DFT results

At the PET-OMAD-S (machine-learned potential) level, Fe3NiP4 in Pm (-1.5% uniaxial strain along [100]) shows an E_strained − E_unstrained of 2.538 meV atom⁻¹ and a uniaxial stress (tension positive) of -4.861 GPa.
According to MEAM (force field), MnFe7 in P2/m (+3% biaxial strain in the (001) plane) has an E_strained − E_unstrained of 19.50 meV atom⁻¹ and an average in-plane normal stress (+ tensile, − compressive) of 8.418 GPa.
At the DFT (PBE) level, ordered Cd0.5Zn0.5S0.5Se0.5 in Pmm2, orthorhombic shows a lattice parameter along the a axis of 4.075 Å, a unit cell dimension b of 4.123 Å, a cell parameter along the c axis of 5.885 Å, a mass density of 4.850 g/cc, a mean nearest-neighbour distance of 2.463 Å and a shortest Se–neighbor distance in the first coordination shell of 2.487 Å.
At the PBEsol+U level, KScTi2O6 in Pmm2 (remark: doubtful) shows a hole conductivity effective mass (directional harmonic mean) of 2.181 m₀.
According to PBE0@PBE, GaInO3 in P63/mmc, hexagonal (-0.8% (0001) biaxial strain) has a theoretical bandgap of 3.6 eV. Measurements on unstrained GaInO3 (β-Ga2O3 type, C2/m) find a band gap of 3.3 eV (approximate).
According to GW (G₀W₀@PBE), ordered In0.5Ga0.5Se in R3m, rhombohedral has a theoretical bandgap of 1.1 eV.
According to MACE-MPA-0 (machine-learned potential), Ni2CoFe2 in R-3m, rhombohedral (-0.75% (0001) biaxial strain) has an E_strained − E_unstrained of 1.504 meV atom⁻¹ and an average in-plane normal stress (+ tensile, − compressive) of -2.874 GPa.
According to DFT (PBE), InZnScO4 in R3m, rhombohedral ([0001], [1-100] shear strain component = +3%) has a hole conductivity effective mass (directional harmonic mean) of 1.302 m₀, an E_strained − E_unstrained of 1.864 meV atom⁻¹ and a shearing stress (τ) of 1.509 GPa.
At the DFT (PBE) level, ordered Na0.5Li0.5FeO2 in P2/m, monoclinic shows a mean atomic volume of 10 Å³/atom.
According to DFT-LDA, L10 FeNi in P4/mmm (-1% uniaxial strain along [110]) has a mean atomic volume of 10 Å³/atom. In experiments on unstrained FeNi (P4/mmm), the volume is 11.49 Å³/atom (diffraction).
At the r2SCAN meta-GGA level, SiCO4 in P21, monoclinic shows a shortest C–neighbor distance in the first coordination shell of 1.366 Å and a maximum first-shell C–neighbour separation r_max of 1.391 Å.
According to rigid-ion Morse (force field), SiZrO4 in I-4m2, tetragonal (remark: doubtful: it relaxed to a cell whose proportions differ from the given one's by over 8%) has a softest optical mode frequency at q = 0 (negative if unstable) of -204.6 cm-1.
According to PET-OMat-S (machine-learned potential), NaCl-type MnTe (remark: not the ground state) has a B_0 of 48 GPa. In the lab, MnTe (P63/mmc) shows a bulk modulus of 54 GPa.
According to DFT (PBEsol), BiFeO3 in R3m has a mean density of states in a window of roughly ±0.2 eV centred on E_F of 0.549 states/eV per atom, a spin polarization ratio near the Fermi energy of -58.57 % and a max. atomic spin moment m_s of 2.841 Bohr magnetons. Measurements on BiFeO3 (perovskite, R3c) find an ordered moment of 3.7 μB (for Fe, neutron diffraction).
At the DFT (PBEsol) level, ordered Sn0.75Si0.25C in P-43m, cubic shows a total (electronic + ionic) dielectric constant of 13.
At the DFT (PBEsol) level, MoCo9 in P-6m2 (-0.8% biaxial strain in the (0001) plane) shows a theoretical bandgap of 0.0 eV.
According to DFT (PBEsol), Cu3Ni in I4/mmm (+2% uniaxial strain along [100]) has an average Fermi velocity of 5.650 10⁵ m/s, an E_strained − E_unstrained of 1.447 meV atom⁻¹ and a uniaxial stress (tension positive) of 2.259 GPa.
According to DFT-LDA, ordered PbHgSe0.5Te1.5 in Pm, monoclinic (in the Cd2Hg2SeTe3 lattice) (remark: doubtful) has a mean density of states in a window of roughly ±0.2 eV centred on E_F of 0.098 states/eV per atom.
At the r2SCAN meta-GGA level, MnBaO3 in R3m, rhombohedral (biaxially strained by +4.5% in the (0001) plane, cell otherwise fixed) shows a net magnetic moment μ of 0.2 μ_B/atom.
According to EAM (force field), WMo3 in P2/m (+4.5% uniaxial strain along [100], other dimensions held) has an E_strained − E_unstrained of 40.69 meV atom⁻¹ and a uniaxial stress (tension positive) of 17.60 GPa.
At the DFT (PBEsol) level, YSc4AlN6 in P4mm (+2% biaxial strain in the (001) plane, other dimensions held) (remark: doubtful: the average over energy may be far from the value at the Fermi level itself, and can even change the other way) shows a mean density of states in a window of roughly ±0.4 eV centred on E_F of 0.033 states/eV per atom.
At the MACE-MPA-0 (machine-learned potential) level, ZrCuPb2 in P4/nmm (+1.2% biaxial strain in the (001) plane) shows a mean atomic volume of 22 Å³/atom.
At the PBE+U level, NiBaGeO4 in P212121, orthorhombic shows a mean atomic volume of 15 Å³/atom.
At the DFT-LDA level, ordered W0.5Mo0.5N in P3m1, trigonal (+1.2% (0001) biaxial strain) shows a mean density of states in a window of roughly ±0.4 eV centred on E_F of 0.714 states/eV per atom.
According to DFT (PBE), ordered ZnSe0.5Te0.5 in P3m1, trigonal has a theoretical minimum direct band gap of 0.480 eV. Experimentally, ZnSe0.5Te0.5 (alloy, F-43m) has a band gap of 2.12 eV.
At the DFT (PBEsol) level, B4AsN3 in P-43m, cubic shows a softest optical mode frequency at q = 0 (negative if unstable) of 365.2 cm-1.
At the HSE06 hybrid DFT level, ordered In0.5Al0.5Sb in R3m, rhombohedral (remark: doubtful: it includes the strain energy of another functional's geometry) shows an energy relative to the F-43m ordering of 0.054 meV atom⁻¹.
At the DFT (PBEsol) level, Ta2O5 in Pmmn, orthorhombic (at a pressure of 10 GPa) shows an enthalpy difference with respect to the I4/mmm structure of -446.8 meV atom⁻¹.
According to DFT (PBEsol), MoMnBa2O6 in Fm-3m, cubic has a mean atomic volume of 13 Å³/atom. As measured, MoMnBa2O6 (Fm-3m) has a volume of 13.62 Å³/atom (diffraction).
At the PET-OMat-S (machine-learned potential) level, Ga8AuSb in C222, orthorhombic shows a mean atomic volume of 21 Å³/atom.
According to SevenNet-l3i5 (machine-learned potential), NbAs in I41md (on the lattice of NbP) has a B_0 of 284 GPa. Experiment gives NbAs (tetragonal, I41md) a bulk modulus of 179.6 GPa (powder, 300 K, high-pressure XRD).
At the DFT (PBEsol) level, GeSi5C6 in P3m1, trigonal (in the SnSi5C6 lattice) shows an average electron effective mass of 0.44 m₀.